Calculated properties

* α-PbO2-type O2Ti, +1.5% biaxial strain in the (100) plane: MACE-MPA-0 (machine-learned potential) E_strain 4.076 meV/atom, ⟨σ∥⟩ (tension positive) 4.085 GPa
* thortveitite-type As2Mg2O7 [C2/m, monoclinic], -0.8% uniaxial strain along [100]: DFT-PBEsol longest Mg–X distance (X = first-shell neighbor) 2.151 Å, strain averaged over the two transverse directions 0.257 %
* Ni3Au2Cd3 [Pmmm], +1.6% biaxial strain in the (001) plane, other dimensions held: DFT-PBE (remark: doubtful) DOS within ~0.2 eV of EF 0.437 states/eV per atom
* AlGaSe4Zn [I-4, tetragonal], at 0.5 GPa: DFT-r2SCAN static dielectric constant 9.0
* Co3NiPt [P3m1, trigonal]: SevenNet-0 (machine-learned potential) (remark: without LO-TO splitting) highest optical phonon frequency at Γ 280 cm^-1
* SiTeZn3 [Pmmm, orthorhombic]: DFT (LDA) D_calc 5.689 g/cc, average nearest-neighbor distance 2.470 Å, lattice constant a 3.817 Å, b lattice parameter 4.773 Å, ⟨d⟩ from the Si site to its 6 NNs 2.412 Å
* As2Se4Sn, nanosheet: DFT-PBEsol (remark: doubtful: it includes the strain energy of another functional's geometry) formation energy per atom -0.18 eV atom⁻¹
* Sb2Se2Te [R-3m], +2% biaxial strain in the (0001) plane: DFT-PBE (remark: doubtful: the gap is so narrow that the bands may be crossed or inverted) calculated band gap 0.10 eV
* ReSSe [P63mc, hexagonal]: rev-vdW-DF2 average volume per atom 18.7 Å^3/atom
* wurtz-stannite AgCd2GaS4: DFT-PBEsol lattice constant a 8.066 Å, b lattice parameter 6.888 Å, unit-cell parameter c 6.580 Å, D_calc 4.822 g/cc, average nearest-neighbor distance 2.368 Å [experiment: a = 8.139, b = 6.939, c = 6.601 Å (293 K, diffraction, on the paper's own axes), density = 4.7557 g/cm³ (orthorhombic, X-ray density)]
* tetragonal perovskite O3RuSr [I4/mcm, tetragonal]: DFT-r2SCAN formation energy per atom -2.08 eV atom⁻¹
* BiSb3SeTe5 [Cm, monoclinic], -2.4% biaxial strain in the (100) plane: MACE-MPA-0+D3(BJ) (machine-learned potential) E_strain 6.677 meV/atom, ⟨σ∥⟩ (tension positive) -1.457 GPa